{"compound": "Ir6MoRh", "space_group": "P-6m2, #187", "system": "neutral Rh-on-Ir antisite defect (Rh_Ir) (site 2 of 2), 24-atom cell, μi = μi(pure element)", "method": "DFT (PBEsol)", "E_f [eV]": 0.0}
{"compound": "Sn5Ge5Si6", "space_group": "P3m1", "system": "Sb substituting for Ge (site 5 of 5), 1 in 15", "method": "DFT (r2SCAN)", "computed HOMO-LUMO gap [eV]": 0.000}
{"compound": "Ru12W(001) slab", "space_group": "Im-3, #204", "system": "7.1 Å thick film", "method": "DFT (PBEsol)", "work function [eV]": 4.9}
{"compound": "Hg8SeS3Te4", "space_group": "C2", "method": "Stillinger-Weber (force field)", "incompressibility [GPa]": 51}
{"compound": "Au12Cu3Zn", "space_group": "P4/mmm, #123", "method": "MACE-MPA-0 (machine-learned potential)", "elastic stiffness coefficient c44 [GPa]": 33.41, "Hill-averaged Poisson ratio": 0.407}
{"compound": "Ca3V2O8 (calcium orthovanadate)", "space_group": "C2/m, #12", "system": "K substitutional on Ca (K_Ca) (site 1 of 2), 8.33% K-doped", "measured": "undoped Ca3V2O8 (R3c): band gap = 3.55 eV (powder, UV-vis diffuse reflectance)", "method": "hybrid DFT (HSE06)", "computed largest energy gap near the Fermi level [eV]": 4.409, "computed HOMO-LUMO gap [eV]": 0.000, "maximum local spin moment [μB]": 0.099}
{"compound": "Bi2PtSe(11-20) slab", "space_group": "R-3m, #166", "system": "5.9 Å thick film", "method": "hybrid DFT (HSE06)", "DOS within ~0.2 eV of EF [states/eV per atom]": 0.410}
{"compound": "Co", "space_group": "Fm-3m", "method": "DFT (LDA)", "orbital magnetic moment of the most magnetic element [μB]": 0.047}
{"compound": "Ta2WMo", "space_group": "F-43m", "system": "Nb substituting for Mo, 1 in 8", "method": "OFR2", "DOS within ~0.4 eV of EF [states/eV per atom]": 0.785}
{"compound": "ordered Si1.5Sn0.5C", "space_group": "P3m1, #156", "system": "O substitutional on C (O_C) (site 2 of 4), 1 out of 12", "method": "hybrid DFT (HSE06)", "remark": "doubtful: it includes the strain energy of another functional's geometry", "energy of substitution [eV]": -2.9}
{"compound": "Fe5NiPd3Pt", "space_group": "P4mm, #99", "method": "DFT (PBEsol)", "polycrystalline transverse sound velocity [km s⁻¹]": 2.966, "elastic Debye temperature θD [K]": 421.5}
{"compound": "Al5In3N7P", "space_group": "P3m1, #156", "system": "neutral missing Al atom (v_Al) (site 5 of 5), 48-site supercell", "method": "hybrid DFT (HSE06)", "DOS within ~0.4 eV of EF [states/eV per atom]": 0.072}
{"compound": "Br2Cl4LuSc", "space_group": "C2, #5", "method": "SCAN", "remark": "doubtful: it includes the strain energy of another functional's geometry", "ΔH_mix relative to ScCl2Br (C2/m) and LuCl2Br (C2/m) [meV atom⁻¹]": 1.108}
{"compound": "Al6Ga2Sr", "space_group": "P4/mmm, #123", "method": "DFT (r2SCAN)", "a-axis length [Å]": 4.139, "c [Å]": 9.822}
{"compound": "Cu2Ta(11-20) slab", "space_group": "P6/mmm, #191", "system": "10.5 Å thick film", "method": "hybrid DFT (HSE06)", "DOS within ~0.2 eV of EF [states/eV per atom]": 0.600}
{"compound": "CaCr2B6", "space_group": "Immm", "method": "hybrid DFT (HSE06)", "computed electronic band gap [eV]": 0.0}
{"compound": "AlCa2Ge4Pt3", "space_group": "P-4m2, #115", "system": "neutral missing Pt atom (v_Pt) (4-fold site), 30-site supercell", "method": "DFT (r2SCAN)", "DOS within ~0.4 eV of EF [states/eV per atom]": 0.376}
{"compound": "CoMnZn2(100) slab", "space_group": "I4/mmm, #139", "system": "7.3 Å thick film", "method": "DFT (LDA)", "net spin moment [Bohr magnetons per atom]": 1.1}
{"compound": "CNb2SSe", "space_group": "P3m1, #156", "system": "2D slab, number of layers: 1", "method": "TM", "DOS within ~0.2 eV of EF [states/eV per atom]": 0.239}
{"compound": "K2PtTe2", "space_group": "C2/m, #12", "system": "neutral missing K atom (v_K), 35-atom cell, μi = μi(pure element)", "method": "vdW-DF-cx", "remark": "doubtful: it includes the strain energy of another functional's geometry", "E_f [eV]": 2.6}
{"compound": "Mg14InSn", "space_group": "P4/mmm", "system": "neutral Mg vacancy (site 3 of 5), 32-atom cell, from the pure elements", "method": "AM05", "remark": "doubtful: it includes the strain energy of another functional's geometry", "E_f [eV]": 0.7}
{"compound": "HfSeH2", "space_group": "R3m", "method": "hybrid DFT (HSE06)", "computed largest energy gap near the Fermi level [eV]": 1.142, "computed HOMO-LUMO gap [eV]": 1.142}
{"compound": "CaGeIr2Ti", "space_group": "I-4m2, #119", "method": "PET-OMAD-S (machine-learned potential)", "remark": "without LO-TO splitting", "highest Γ-point phonon frequency [cm-1]": 286}
{"compound": "F8MgY2(001) slab", "space_group": "C2/m, #12", "system": "4.3 Å thick film", "method": "WC", "computed minimum vertical band gap [eV]": 7.490}